WBiF (space group P-6m2), at 1 GPa | LDA | volume: 18 Å³ per atom
ordered In0.5Sc0.5N (space group P3m1, trigonal) | GW (G0W0@PBE) | calculated band gap: 2.1 eV
Zn2Cd4Se3Te3 (space group Cm, monoclinic), -3.6% uniaxial deformation along [010] | PET-OMAD-S+D3(BJ) (machine-learned potential) | energy relative to the unstrained cell: 5.438 meV/atom | uniaxial stress, positive in tension: -1.709 GPa
Sn2Si3C4Ge (space group P3m1, trigonal), -1.5% isotropic strain within the (0001) plane | rev-vdW-DF2 | volume: 14 Å³ per atom
NiCo2Ag (space group P4mm, tetragonal) | EAM (force field) | shear modulus (Hill average): 46.32 GPa | Young's modulus (Hill average): 124.9 GPa | elastic constant C11: 209.3 GPa | elastic constant C12: 77.69 GPa | elastic constant C13: 125.5 GPa | elastic constant C33: 163.1 GPa
B1 lithium chloride, -1% isotropic strain within the (001) plane | LDA (remark: doubtful) | hole mass (harmonic mean over directions): 1.067 m_e
zinc germanium nitride (ZnGeN2) (space group P-6m2, hexagonal), under 1 GPa pressure | PBE+D3(BJ) | lattice constant a: 3.295 Å | density: 5.534 g/cm³ | mean distance to the nearest neighbour: 1.902 Å | shortest distance from Ge to its first shell of neighbours: 1.902 Å | longest distance from Ge to its first shell of neighbours: 1.902 Å | change in volume: -1.772 %
NiAs-type SnPt, -1% uniaxial deformation along [11-20] | PBEsol | calculated band gap: 0.0 eV; vs expt.: unstrained SnPt (B8_1, P63/mmc): band gap = 0 eV (a metal, no gap)
Mo2W2Ge3Si5 (space group Pm, monoclinic) | MACE-MPA-0 (machine-learned potential) | formation energy: -0.3 eV per atom
Cu2Re2PAs (space group P4mm), on the lattice of Cu2Mn2PAs | r2SCAN | magnetic moment: 0.0 μB per atom
Pb6SSe5 (space group C2/m, monoclinic), under 4 GPa pressure | PBE | volume: 28 Å³ per atom
lead metagermanate (PbGeO3) (space group R32, rhombohedral) | PBE | lattice constant a: 5.756 Å | lattice constant c: 14.09 Å | density: 8.081 g/cm³ | mean distance to the nearest neighbour: 2.061 Å; vs expt.: PbGeO3 (phase not stated): density = 6.54 g/cm³ (single crystal)
VLi3Te4 (space group Pm-3m, cubic) | PET-OMat-S (machine-learned potential) | lowest optical phonon at the zone centre (negative if imaginary): -67.26 cm⁻¹
Al4B4N4As3P (space group P-6m2, hexagonal) | PBE+D3(BJ) | lattice constant a: 6.451 Å | lattice constant c: 6.525 Å | density: 3.269 g/cm³ | mean distance to the nearest neighbour: 1.850 Å | shortest distance from As to its first shell of neighbours: 1.868 Å | longest distance from As to its first shell of neighbours: 1.888 Å
Cs2PbSnBr6 (space group P4/mmm), +3.6% uniaxial strain along [100] | PBE0 | calculated smallest direct gap: 2.407 eV
Ag6CuLiO4 (space group C2, monoclinic), (010) biaxial strain, ε_∥ = +2%, ε_⊥ = 0 | PBE (remark: doubtful: the cells may differ in a second way, such as a distortion that only some of them made, so their differences needn't come from the stated change) | energy relative to the unstrained cell: 4.900 meV/atom | mean in-plane stress, positive in tension: 3.109 GPa
Sb2Se2Te (space group R-3m, rhombohedral) | PBE+D3(BJ) | volume: 28 Å³ per atom; vs expt.: Sb2Se2Te (R3m): volume = 28.79 Å³/atom (diffraction)
Ni4PtFeMn2 (space group Pmm2, orthorhombic) | PBEsol | density of states within about 0.2 eV of the Fermi level: 1.197 states/eV per atom | spin polarisation near the Fermi level: 22.89 % | largest spin moment on one atom: 3.013 μB
HfTiO4 (space group Cmmm) | PBE | density: 6.881 g/cm³ | mean distance to the nearest neighbour: 2.002 Å | lattice constant a: 6.682 Å | lattice constant b: 6.737 Å | lattice constant c: 3.113 Å | shortest distance from Ti to another atom: 1.979 Å; vs expt.: HfTiO4 (Pbcn): density = 7.21 g/cm³
Y2GaBN4 (space group Pm, monoclinic) | HSEsol | calculated smallest direct gap: 2.900 eV
SiGeP2O (space group P21, monoclinic), (010) biaxial strain, ε_∥ = +1.5%, ε_⊥ = 0 | PBEsol | electron effective mass: 0.40 electron masses
platinum(IV) sulfide (PtS2) (space group P-3m1, trigonal), +2% isotropic strain within the (0001) plane | PET-MAD-S 1.6+D3(BJ) (machine-learned potential) (remark: doubtful: it relaxed to a cell whose proportions differ from the given one's by over 8%) | volume: 19 Å³ per atom; vs expt.: unstrained PtS2 (P-3m1): volume = 18.26 Å³/atom (diffraction)
AgNaClBr (space group R3m, rhombohedral), +2% isotropic strain within the (0001) plane | MACE-MPA-0 (machine-learned potential) | lowest optical phonon at the zone centre (negative if imaginary): 38.76 cm⁻¹
fluorite hafnium dioxide | PBEsol | static dielectric constant: 34; vs expt.: static permittivity = 22 (single crystal, 298 K, stabilized with 15% yttria)